How well do first-principles methods describe W (Pm-3n)?

Volume: calculated: revTPSS 15.72 Å³/atom; MS1 15.94 Å³/atom; PBE 16.38 Å³/atom; HISS 15.94 Å³/atom; HSE06 16.05 Å³/atom; PET-MAD-S 1.6 (machine-learned potential) 16.17 Å³/atom; PET-OMAD-S (machine-learned potential) 15.94 Å³/atom; r2SCAN+D3(BJ) 15.97 Å³/atom; PET-OMat-S (machine-learned potential) 16.42 Å³/atom; r2SCAN 16.14 Å³/atom; HSEsol+SOC 15.84 Å³/atom; MS-B86bl 16.02 Å³/atom; LDA 15.62 Å³/atom; PBEsol 15.93 Å³/atom | lab: 16.42 Å³/atom (diffraction)
Superconducting temperature: calculated: PBEsol + SOC 0 K; r2SCAN 0 K; Eliashberg theory (on r2SCAN's linear response, with PBEsol's spin-orbit correction), by isotropic Eliashberg theory 0 K | lab: 3.1 K (β)
Resistivity at 300 K: calculated: PBEsol + SOC 28 μΩ cm; r2SCAN 13 μΩ cm; the Boltzmann equation for a metal (on r2SCAN's electron-phonon coupling, with PBEsol's spin-orbit correction) 26.36 μΩ cm | lab: 200 μΩ cm (β-W (A15), metastable phase stabilised by small amounts of oxygen)
Density: calculated: PBE 18.63 g/cm³; PBEsol 19.16 g/cm³; r2SCAN 18.92 g/cm³ | lab: 19.1 g/cm³ (β (A15, Cr3Si type), pycnometric)
Band gap: calculated: LDA 0.00 eV; r2SCAN 0.00 eV; HSEsol 0.00 eV; HSE06 0.00 eV; MS2 0.00 eV; rev-vdW-DF2 0.00 eV; GAM 0.00 eV; TM 0.00 eV; WC 0.00 eV; rMS-RPBEl 0.00 eV; PBEsol 0.00 eV; PBE 0.00 eV; HSE03 0.00 eV; LDA (VWN) 0.00 eV | lab: 0 eV (β, a metal, no gap)
Lattice constant a: calculated: r2SCAN 5.053 Å; PBE 5.077 Å; PBEsol 5.032 Å | lab: 5.048 Å (β-W (A15), 298 K, average of several determinations, X-ray diffraction)